crystal & space group & method & result & experiment \\
\hline
oxammite ((NH4)2C2O4·H2O) & - & r2SCAN+rVV10 & volume per atom 8 Å³ per atom & volume 8.26 Å³/atom (diffraction) \\
La2GaAlO6 & #148 & r2SCAN meta-GGA & crystal density 6.88 g/cc; E_hull (compound itself excluded from the hull) 5 meV/atom; atomisation energy per atom 6.41 eV atom⁻¹ & - \\
Fe5Si3 & Cmmm & r2SCAN meta-GGA & maximum magnetic moment on an individual atom 2.87 Bohr magnetons; saturation magnetization 0.00 T; Fermi-level spin polarization magnitude 0.00 %; lowest energy among non-FM spin configurations, referenced to FM -5.7 meV per magnetic atom & Fe5Si3 (Mn5Si3 type, P63/mcm): ordered moment 1.55 μB (for Fe, other of two inequivalent Fe sites); Fe5Si3 (P63/mcm): saturation magnetisation 0.75 T \\
PtSiS & #198 & GGA-PBEsol & magnetic moment per atom 0.0 μB per atom & - \\
Ca3MgTe4O16 & P2 & r2SCAN meta-GGA & theoretical Eg 3.0 eV & - \\
NiCu3Al4 & #166 & r2SCAN meta-GGA & magnetic moment per atom 0.0 μB per atom & - \\
(001)-oriented Ta5Zn surface & #11 & r2SCAN meta-GGA & r2SCAN-calculated energy of nondissociative adsorption of H2O -0.39 eV & - \\
NiHg3 & #65 & r2SCAN meta-GGA & crystal density 12.90 g/cc; atomisation energy per atom 1.40 eV atom⁻¹; density of states at the Fermi level 0.485 per eV per atom & - \\